Compound & Space group & Method & Longitudinal wave velocity vl [km/s] & Transverse sound velocity [km/s] & ΘD [K] & lab value \\
\hline
Mg3Cd & P63/mmc & r²SCAN+D3 & 4.82 & 2.76 & 331 & Debye temperature = 290 K (measured at about half the Debye temperature) \\
Gd3Ga5O12 & Ia-3d & r²SCAN+D3 & 6.41 & 3.50 & 511 & longitudinal speed of sound = 6.4 km/s (garnet, single crystal, 293 K, Hill average of single-crystal constants, adiabatic, ultrasonic pulse), transverse speed of sound = 3.528 km/s (garnet, single crystal, 293 K, Hill average of single-crystal constants, adiabatic, ultrasonic pulse), Debye temperature = 515 K (garnet, from elastic constants) \\
chalcopyrite copper indium ditelluride & - & BEEF-vdW & 3.33 & 1.78 & 184 & longitudinal speed of sound = 3.516 km/s (polycrystal, 295 K, ultrasonic pulse-echo), transverse speed of sound = 1.85 km/s (at room temperature, by ultrasonic pulse-echo, on a polycrystal), Debye temperature = 195 K (chalcopyrite) \\
perovskite neodymium gallium oxide & - & vdW-DF2 & 5.82 & 3.14 & 445 & Debye temperature = 514.2 K (77 K, from elastic constants, ultrasonic elastic constants) \\
alunite (KAl3(SO4)2(OH)6) & - & vdW-DF3-opt2 & 7.03 & 4.38 & 671 & - \\
rhombohedral boron subphosphide & R-3m & vdW-DF-cx & 13.2 & 8.50 & 1347 & Debye temperature = 1160 K (boron carbide type, from elastic constants, sound velocities) \\
Al & Fm-3m & OFR2 & 7.15 & 3.80 & 502 & longitudinal speed of sound = 6350 m/s (ultrasonic), transverse speed of sound = 3.1 km/s (273 K), Debye temperature = 385 K (calorimetric, fit at T near theta/2) \\
delta-vanadium(III) nitride & - & revPBE+D3 & 9.47 & 5.21 & 840 & Debye temperature = 420 K (B1, calorimetric, computed per mole of metal atoms only, low-temperature specific heat) \\